First-principles data

* Ag2ScAlO4 (P-6m2): DFT (PBE) (remark: doubtful) hole effective mass (harmonic mean over directions) 1.641 m_0
* FeNi₃ (P4/mmm): DFT (PBE) magnetic moment per atom 1.08 Bohr magnetons per atom [lab value: Fe0.25Ni0.75 (Pm-3m): saturation moment per atom = 1.22 μB (single crystal, 300 K, atomically ordered, volume magnetization)]
* Cu₂O₄Zn (I4₁/a), under biaxial strain of +1% in the (110) plane, other dimensions fixed: PET-OMAD-S (machine-learned potential) strain-induced change in total energy 2.275 meV per atom, direction-averaged in-plane stress σip (positive for tension) 3.534 GPa
* Si₇Sn (R3): RPBE wavenumber of the lowest-lying optical phonon at the Brillouin zone centre (negative if imaginary) 96.70 cm^-1
* As₂InK₂Na (Ibam), keeping the K₂NaGaAs₂ lattice: HSE06@PBE computed bandgap 1.43 eV
* GaInN₂ (P4̄m2), under uniaxial strain of +2% in the [110] direction: DFT (PBEsol) mean strain normal to the load axis -0.739 %
* FeB-type SiTi (Pnma): RPBE (remark: doubtful: the average over energy may be far from the value at the Fermi level itself, and can even change the other way) density of electronic states g(E) within roughly 0.4 eV on either side of the Fermi level 0.437 states/eV per atom
* β-N₄Si₃, biaxially strained by +0.8% in the (0001) plane: HSE06 hybrid DFT computed minimum direct band gap 6.065 eV [lab value: unstrained N4Si3 (γ, spinel, Fd-3m): band gap = 5.05 eV (direct)]
* Cd (Fm-3m): r2SCAN meta-GGA (remark: doubtful) mean Fermi velocity ⟨vF⟩ 14.95 10⁵ m/s
* fcc Ru: GFN1-xTB (tight binding) VRH shear modulus G 148.6 GPa, Hill-averaged Young's modulus 362.1 GPa, C11 341.4 GPa, C12 151.0 GPa, C44 200.3 GPa, Poisson's ratio νH in the Hill approximation 0.219 [lab value: Ru (P63/mmc): shear modulus = 168.6 GPa, Young's modulus = 413.7 GPa (annealed); Ru (hcp, P63/mmc): Poisson's ratio = 0.25 (298 K, annealed)]
* CoFeNi₂ (Pmm2), +1% [001] uniaxial strain, lateral dimensions fixed: MACE-MPA-0 (machine-learned potential) strain-induced change in total energy 1.069 meV per atom, longitudinal stress in uniaxial tension (+) or compression (−) 3.001 GPa
* stishovite (O₂Si) (P4₂/mnm), under uniaxial strain of -1.2% in the [110] direction: DFT (PBEsol) static relative permittivity 10.6 [lab value: unstrained O2Si (amorphous, silica glass): static permittivity = 3.8 (298 K)]
* MoS₆W₂, two-dimensional structure, +2.4% in-plane uniaxial strain perpendicular to the shortest lattice vector, other dimensions fixed: DFT (PBE) strain-induced change in total energy 7.306 meV per atom, uniaxial stress as force per unit width (positive for tension) 3.250 N/m
* hexagonal diamond Sn: DFT (PBEsol) mass density 5.683 g/cm3, mean NN distance 2.821 Å, length of lattice vector a 4.603 Å, c 7.563 Å, mean distance between the tin site and the 4 closest atoms 2.824 Å [lab value: Sn (phase not stated): density = 7.3 g/cm³ (293 K, higher of two allotrope values)]
* BSb (F-43m): DFT-LDA computed minimum direct band gap 3.061 eV
* Co₂Cs₃O₅Rb (C2/c): PBE+U computed E_CBM − E_VBM over the mesh k-points only (may exceed the true Eg, taken as 0 if below 0.1 eV) 1.79 eV
* InGa3B2As6 (P3m1): DFT (PBEsol) formation enthalpy 0.04 eV per atom
* BiFeO₃ (R3c), biaxially strained by +0.5% in the (0001) plane: PET-OMat-S (machine-learned potential) (remark: not the ground state) mean atomic volume 13.0 Å³ per atom [lab value: unstrained BiFeO3 (R3c): volume = 12.47 Å³/atom (295 K, diffraction)]
* AlGaIn₂P₄ (Cm): DFT (PBEsol) hole effective mass (harmonic mean over directions) 0.211 m_0
* CuO (P4₂/mmc): CHGNet 0.3.0 (machine-learned potential) wavenumber of the lowest-lying optical phonon at the Brillouin zone centre (negative if imaginary) 128.0 cm^-1
* Hf2V (P-3m1), +1% biaxial strain in the (0001) plane: r2SCAN meta-GGA computed bandgap 0.00 eV
* I₂MoSb₂W (P6̄m2): rev-vdW-DF2 density of electronic states g(E) within roughly 0.2 eV on either side of the Fermi level 1.051 states/eV per atom
* Al (Fm3̄m), biaxially strained by -3.6% in the (110) plane: DFT (PBE) mean atomic volume 16.0 Å³ per atom [lab value: unstrained Al (Fm-3m): volume = 16.60 Å³/atom (diffraction)]
* fluorite CaF₂: SevenNet-l3i5+D3(BJ) (machine-learned potential) mean atomic volume 13.6 Å³ per atom [lab value: volume = 13.59 Å³/atom (298 K, diffraction)]